First-principles data

V2FeSi in Ama2, (111) surface plane
functional: r2SCAN
surface formation energy: 2.60 J m⁻²

Mg14CdZnO16 in P4/mmm
functional: HSE06
formation energy per atom: -2.57 eV per atom

Nb3Co4B7 in Cmcm
functional: r2SCAN
remark: the magnetic order is undecided
maximum local moment m_max: 0.45 μB
magnetization: 0.12 T
magnitude of the spin polarization at the Fermi level: 6 %
energy advantage of parallel spin alignment over the best alternative arrangement: 0.0 meV per magnetic atom

Zr3Ga in I-4, (110) surface plane
functional: r2SCAN
surface formation energy: 1.64 J m⁻²

Bi17Sc6GaO36 in P1
functional: r2SCANh
cell volume per atom: 15.7 Å^3/atom

Sc11Ga20TcO48 in F222
functional: HSE06
computed Eg (direct): 3.35 eV

Gd2Zn17 in R-3m
functional: r2SCAN
cell volume per atom: 15.6 Å^3/atom
observed: volume = 16.19 Å³/atom (diffraction)

Zr5Sb3 in P63/mcm
functional: r2SCAN+rVV10
formation energy per atom: -0.80 eV per atom

Tb2Os2Ge2B in C2/m
functional: PBEsol
cell volume per atom: 17.6 Å^3/atom

Hg2CdZnS4 in I-4
functional: HSE06
computed bandgap energy: 1.45 eV

Pb5Ti5O14 in P1
functional: r2SCAN+U
bulk modulus B: 59 GPa

FeTeSe in P213
functional: HSE06
computed Eg (direct): 1.37 eV

In2Te5O13 in P-1
functional: HSE06
computed bandgap energy: 4.14 eV

TbPt2In in P63/mmc, (11-20) surface plane
functional: r2SCAN
remark: on (11−20), O next to Tb, H to Pt and Tb
H2O dissociation barrier relative to the adsorbed molecule at the r2SCAN level: 0.39 eV
r2SCAN TS energy for H2O dissociation relative to the gas-phase molecule and clean surface: -0.581 eV

SrGe7P10 in P1
functional: r2SCAN
net magnetic moment μ: 0.00 μB/atom

HfNi4Au in F-43m
functional: PBEsol
cell volume per atom: 12.7 Å^3/atom

NbCuSi2 in P4/nmm, (102) surface plane
functional: r2SCAN
work function φ: 4.54 eV

Sn2GeSi in I-42d, V on Sn's site
functional: the study of a defect (r2SCAN, against HSE06's band edges)
defect formation energy for a midgap Fermi level, minimized over the allowed atomic chemical potentials: 2.63 eV

Sr4Cr3O9 in P3
functional: r2SCAN
mass density: 5.21 g cm⁻³
energy relative to competing phases: 21 meV atom⁻¹
E_coh per atom: 5.46 eV per atom

NdAuAl in Pnma
functional: r2SCAN
remark: 4f moments left out
net magnetic moment μ: 0.00 μB/atom

LaY15Mo16O48 in Cm
functional: r2SCAN+U
computed electronic band gap Eg with SOC included: 3.14 eV

Ti2V2C3 in C2/m
functional: PBEsol
mass density: 5.25 g cm⁻³
energy relative to competing phases: -11 meV atom⁻¹
electronic density of states at the Fermi level N(EF): 0.39 per eV per atom

Ti4N5 in I4/m, (130) surface plane
functional: r2SCAN+rVV10
work function φ: 3.77 eV

AgZnGaSe3 in Cm
functional: r2SCAN
r2SCAN-calculated ε_inf: 7.51